Ho3Ga5O12 garnet: theory against experiment

### Volume
| source | value | notes |
|---|---|---|
| measured | 11.60 Å³/atom | 300 K, diffraction |
| DFT (r2SCAN) | 11.44 Å³/atom | calculated |